Calculated properties

Compound	Symmetry	System	measured	Functional	Remark	Result
BaMn2Sn2	I4/mmm	+2.25% shear strain between [100] and [001]	-	DFT (PBEsol)	-	density of states within about 0.2 eV of the Fermi level 0.357 states/eV per atom; largest spin moment on one atom 3.584 μB
ordered AlP₀.₂₅As₀.₇₅	R3m, #160	ε_biax = +2% in the (0001) plane	-	PET-OMAD-S (machine-learned potential)	-	mean lattice thermal conductivity at 300 K 40.02 W/(m K); lattice thermal conductivity across the c axis at 300 K 45.51 W/(m K); mean lattice thermal conductivity at 300 K with a single isotope of each element 40.02 W/(m K)
GaAl₃Ca₆As₈	P1, #1	-	-	GW (G0W0 from r2SCAN)	-	calculated band gap 1.92 eV
InRh₂Mn	R3̄m, #166	-	-	rMS-RPBEl	-	net magnetic moment 0.00 μB/atom
Al₃FeMn₂	P4/mmm, #123	sheared by +2.25% between the [001] and [110] axes	-	PBEsol+SOC	-	net magnetic moment 0.69 μB/atom
wolframite-type MoZnO₄	-	+3% [001] uniaxial strain	-	MACE-MPA-0 (machine-learned potential)	-	energy relative to the unstrained cell 4.611 meV/atom; uniaxial stress, positive in tension 4.344 GPa
ordered Mg₀.₅Cd₀.₅Te	Cm, #8	-	-	DFT (PBEsol)	-	static dielectric constant 9.5
Ru3P2	P-3m1	-	-	RPA@r2SCAN	-	formation energy -0.44 eV/atom
CuRuLaB₂	I4̄m2, #119	-	-	PET-OMat-S (machine-learned potential)	-	bulk modulus 122 GPa
Li₂KAsS₄	I4̄2m, #121	-	-	DFT (r2SCAN)	-	lowest optical phonon at the zone centre (negative if imaginary) 86.12 cm⁻¹; mean electronic relative permittivity 4.062; long-wavelength refractive index (mean over directions) 2.015; birefringence (extraordinary less ordinary index) -0.001
ZrHfAl₄N₄	P2/m, #10	-	-	RPA@r2SCAN	-	energy of mixing from Al2ZrN2 and Al2HfN2 in the R-3m structure 2.300 meV/atom
Al₂CuSe₃I	Cm, #8	-	-	B3PW91	-	calculated band gap 2.67 eV
alpha-Li₃Sb	-	-	-	PET-OMAD-S (machine-learned potential)	-	formation energy -0.65 eV/atom
Pt5Sn	C2/m	-	-	hybrid DFT (HSE06)	-	density of states within about 0.2 eV of the Fermi level 0.472 states/eV per atom; shear modulus (Hill average) 43.83 GPa; Young's modulus (Hill average) 123.9 GPa; Poisson's ratio (Hill average) 0.413; longitudinal speed of sound in a polycrystal 3.940 km/s; transverse speed of sound in a polycrystal 1.514 km/s
LiSe₂	P2₁/c, #14	-	-	WC	-	volume 23.0 Å³/atom
Ga₂Li₂SeTe₃	C2, #5	-	-	DFT-LDA	-	volume 26.6 Å³/atom
ordered Sc₀.₅Ga₀.₅N	P2/m, #10	-	-	RS-DDH	-	calculated band gap 2.28 eV
Cu2InGaS4	I-4	+1.5% uniaxial strain along [110]	-	DFT (r2SCAN)	-	energy relative to the unstrained cell 1.211 meV/atom; uniaxial stress, positive in tension 1.298 GPa
Cu₂ScLaO₂Te₂	P4mm, #99	-	-	DFT (r2SCAN)	-	density 6.630 g/cm³; mean distance to the nearest neighbour 2.424 Å; lattice constant a 3.984 Å; lattice constant c 9.437 Å; mean distance from the La site to its 4 nearest neighbours 2.387 Å
NO₂	P1̄, #2	-	NO2 (Im-3): highest zone-centre phonon 1724 cm⁻¹ (Raman)	DFT-LDA	without LO-TO splitting	highest zone-center phonon frequency 1773 cm-1
TaSnTiSe₆	P3m1, #156	-	-	r2SCAN+D3(BJ)	-	volume 23.4 Å³/atom
RhV₂C	P6₃/mmc, #194	-	-	DFT (PBEsol)	-	calculated band gap 0.00 eV
PbRhTa	F4̄3m, #216	-	-	DFT (r2SCAN)	-	hole mass (harmonic mean over directions) 0.533 m_e
AlGa₂Tl₂As₅	R3m, #160	-	-	DFT (PBEsol)	without LO-TO splitting	highest zone-center phonon frequency 348 cm-1
KRbCdFCl3	Imm2	-	-	OFR2	-	volume 26.0 Å³/atom
CuAg	P4/mmm, #123	-	-	hybrid DFT (HSE06)	-	volume 14.9 Å³/atom
CoNb₅	P2/m, #10	-	-	DFT (r2SCAN)	-	volume 16.6 Å³/atom
Al₂Au₂S₃Se	C2, #5	at the lattice parameters of Ag₂Al₂S₃Se	-	SCAN	-	calculated band gap 2.13 eV
Au₂RbCsTe₂Se₄	C2, #5	+0.5% [100] uniaxial strain	-	DFT (r2SCAN)	-	energy relative to the unstrained cell 0.066 meV/atom; uniaxial stress, positive in tension 0.126 GPa
Ru₃WNbTa	Pm, #6	-	-	DFT (r2SCAN)	-	electron-phonon coupling constant λ 0.253; electrons' mean free path at 300 K 13.63 nm
perovskite AlTi₃C	-	+2.25% [110] uniaxial strain	-	DFT (r2SCAN)	-	density 4.143 g/cm³; mean distance to the nearest neighbour 2.255 Å; shortest distance from C to its first shell of neighbours 2.077 Å; longest distance from C to its first shell of neighbours 2.099 Å; mean transverse strain -0.536 %
AlCd₂NO₂	Cmc2₁, #36	-	-	DD-r2SCANH	-	calculated band gap 2.54 eV